## PdZr<sub>6</sub>Se<sub>2</sub> (#189), (10-10)-oriented surface, 6.4 Å film
HISS results
work function: 3.72 eV

## Zn<sub>5</sub>Rh<sub>6</sub>B (#71), (001)-oriented surface, 12.2 Å film
r2SCAN+SOC results
work function: 4.68 eV

## Nb<sub>2</sub>CSTe (#156), free-standing 2D crystal, 1 layer
optB88-vdW results
remark: doubtful
work function: 5.97 eV

## Nb<sub>6</sub>C<sub>5</sub>N (#162), (10-10)-oriented surface, 13.8 Å film
LDA results
work function: 3.99 eV

## Al<sub>2</sub>AuZr<sub>2</sub> (#127), (100)-oriented surface, 16.4 Å film
WC results
work function: 3.44 eV

## Sn<sub>2</sub>IrEu (#63), (001)-oriented surface, 3.7 Å film
HISS results
work function: 4.32 eV

## MoTa<sub>5</sub> (#123), (110)-oriented surface, 9.2 Å film
PBEsol results
work function: 4.81 eV

## AgBrCl (P21/m), sheet, 1 layer
r2SCAN+D4 results
work function: 6.75 eV

## HfRuNiSi2 (I-4m2), (100) surface, 5.7 Å film
LDA results
work function: 4.77 eV

## Pd<sub>2</sub>Ta (#139), (001)-oriented surface, 4.2 Å film
r2SCAN+SOC results
work function: 4.97 eV

## InNi<sub>8</sub> (#139), (100)-oriented surface, 7.6 Å film
LDA results
work function: 4.46 eV

## TiWO<sub>4</sub> (#109), (110)-oriented surface, 11.9 Å film
HSE06 results
work function: 4.71 eV

## ThCuPO (P4/nmm), (100) surface, 5.8 Å film
PBEsol results
work function: 3.52 eV

## MnSnAgTe<sub>3</sub>, slab cut parallel to the (001) plane, about 9 Å thick (on the ordered crystal's own axes)
HSE06 results
remark: doubtful
work function: 5.02 eV

## Pt<sub>4</sub>Fe<sub>3</sub>Ti<sub>2</sub> (#12), (001)-oriented surface, 15.3 Å film
HSE06 results
remark: doubtful
work function: 4.16 eV

## NiAs-type cobaltous sulfide (#194), (10-10)-oriented surface, 11.4 Å film
LDA results
work function: 5.44 eV
experiment: CoS (P63/mmc): work function 4.21 eV (powder, UPS)

## La2AgCu (Pmn21), (100) surface, 9.4 Å film
r2SCAN results
work function: 3.11 eV

## La<sub>2</sub>H<sub>5</sub> (#141), (110)-oriented surface, 3.9 Å film
r2SCAN results
work function: 1.87 eV

## Bi<sub>2</sub>PtNi (#164), (11-20)-oriented surface, 10.7 Å film
r2SCAN+rVV10 results
work function: 4.38 eV

## WCoGe (P-62m), (10-10) surface, 5.2 Å film
HSE12s results
remark: doubtful
work function: 4.51 eV

## LaYCo2 (Amm2), (010) surface, 10.0 Å film
PBEsol results
work function: 3.20 eV

## CuUPO (#129), (100)-oriented surface, 5.6 Å film
rVV10 results
work function: 4.08 eV

## IrZn8, (100) film, about 8 Å thick ({110} on the underlying cubic axes), with Hg for the outermost Zn
optPBE-vdW results
work function: 4.50 eV

## Ni<sub>2</sub>FeNb (#139), (100)-oriented surface, 5.4 Å film
PBEsol results
work function: 4.49 eV

## VSe<sub>2</sub> (vanadium(IV) selenide) (#187), free-standing 2D crystal, 3 layers
LDA results
work function: 5.80 eV
experiment: VSe2 (P-3m1): work function 5 eV (film, 1 layer, 300 K, synchrotron photoemission)

## Cu<sub>2</sub>SiSe<sub>4</sub> (#121), (101)-oriented surface, 14.2 Å film
PBEsol results
work function: 5.43 eV

## NiMg<sub>2</sub>Si (#194), (10-10)-oriented surface, 10.6 Å film
r2SCAN results
work function: 3.47 eV

## Fe2Co (P-3m1), (11-20) surface, 7.9 Å film
r2SCAN results
work function: 4.91 eV

## Rh<sub>2</sub>Ta (#65), (010)-oriented surface, 17.9 Å film
HSE06 results
work function: 4.77 eV

## In<sub>8</sub>Co (#189), (10-10)-oriented surface, 20.2 Å film
HSE06 results
work function: 4.14 eV

## TiWN (I41md), (110) surface, 4.5 Å film
rev-vdW-DF2 results
work function: 3.93 eV

## AlCoU (#189), (10-10)-oriented surface, 5.6 Å film
PBEsol+SOC results
work function: 3.18 eV